Computed values

With PET-OMat-S (machine-learned potential), we obtain for Cr3Ga (space group #223) an energy of formation of 0.02 eV/atom. As measured, it has a formation enthalpy of -47.2 kJ/mol (powder, 298 K, direct synthesis calorimetry).
Calculations on Lu2GaSi2 (space group #71) with PET-OMat-S (machine-learned potential) yield an energy of formation of -0.65 eV/atom.
With SOGGA, we obtain for HfSSe (space group #3) (remark: doubtful: it includes the strain energy of another functional's geometry) an energy of formation of -0.99 eV/atom.
Calculations on TiSn2Pt2Se10 (space group #12) with rev-vdW-DF2 yield an energy of formation of -0.50 eV/atom.
With rSCAN, we obtain for Fe4RhGa5 (space group P4/mmm) (remark: doubtful: it includes the strain energy of another functional's geometry) an energy of formation of -0.04 eV/atom.
Calculations on LiCuGa2Se2S2 (space group #5) with r2SCAN-L yield an energy of formation of -0.84 eV/atom.
With PBEsol, we obtain for Cd2Sn2S3Te (space group #8) an energy of formation of -0.42 eV/atom.
Calculations on LiScSeTe (space group #160) with r2SCAN yield an energy of formation of -1.35 eV/atom.
Calculations on LaRhIn4Si2 (space group #123) with HSE06 yield an energy of formation of -0.43 eV/atom.
With HSE06, we obtain for YAlCu2O2Se2 (space group #99) (remark: doubtful: it includes the strain energy of another functional's geometry) an energy of formation of -1.69 eV/atom.
Calculations on Zr5WZn2 (space group #139) with MS-B86bl yield an energy of formation of -0.07 eV/atom.
With r2SCAN+D3(BJ), we obtain for beta-RbCuC2 an energy of formation of 0.25 eV/atom.
Calculations on CaTeSe2 (space group #99) with LDA yield an energy of formation of -0.86 eV/atom.
Calculations on InMoN2 (space group Pmm2) with PET-MAD-S 1.6 (machine-learned potential) (remark: doubtful: it relaxed to a cell whose proportions differ from the given one's by over 8%) yield an energy of formation of 0.07 eV/atom.
With PET-OMat-S+D3(BJ) (machine-learned potential), we obtain for Rb2Na3Br5 (space group C2/m) an energy of formation of -1.87 eV/atom.
With MACE-MPA-0 (machine-learned potential), we obtain for TaCd (space group #67) an energy of formation of 0.12 eV/atom.
Calculations on WHfSSe2Te (space group #156) with SCAN+rVV10 yield an energy of formation of -0.82 eV/atom.
With PBEsol, we obtain for ScAl2SiNO (space group #166) an energy of formation of -1.38 eV/atom.
With vdW-DF-C09, we obtain for CdS (space group Cmcm) an energy of formation of -0.60 eV/atom. As measured, CdS (P63mc) has a formation enthalpy of -144 kJ/mol (298 K).
Calculations on Pd2AlSi (space group #14) with HSE06 yield an energy of formation of -0.83 eV/atom.
Calculations on Ba3Sr2ZnO6 (space group #5) with r2SCAN yield an energy of formation of -2.57 eV/atom.
With PBEsol, we obtain for Mn6CoNi3 (space group #99) (remark: doubtful) an energy of formation of 0.01 eV/atom.
Calculations on La3Ru2Zn4 (space group #12) with LDA (remark: doubtful: it includes the strain energy of another functional's geometry) yield an energy of formation of -0.23 eV/atom.
Calculations on Ca3MgZn3 (space group Imm2) with HSE06 yield an energy of formation of -0.15 eV/atom.
Calculations on Sc5AgSeS7 (space group #160) with TPSS (remark: doubtful: it includes the strain energy of another functional's geometry) yield an energy of formation of -1.73 eV/atom.
Calculations on Mo3B2 (space group #127) with r2SCAN+rVV10 yield an energy of formation of -0.41 eV/atom.
Calculations on NbWS4 (space group #8) with LAK (remark: doubtful: it includes the strain energy of another functional's geometry) yield an energy of formation of -1.00 eV/atom.
Calculations on Sc2HfZr3Al6 (space group P1) with HSE06 (remark: doubtful: it includes the strain energy of another functional's geometry) yield an energy of formation of -0.47 eV/atom.
With HSE06, we obtain for FePt6Pd (space group #25) (remark: doubtful: it includes the strain energy of another functional's geometry) an energy of formation of -0.17 eV/atom.
With PBEsol, we obtain for CrPt5 (space group Cmmm) an energy of formation of -0.17 eV/atom.
Calculations on VWRh10 (space group #44) with PBEsol yield an energy of formation of -0.22 eV/atom.
Calculations on CaPbTe2 (space group #123) with r2SCAN yield an energy of formation of -1.21 eV/atom.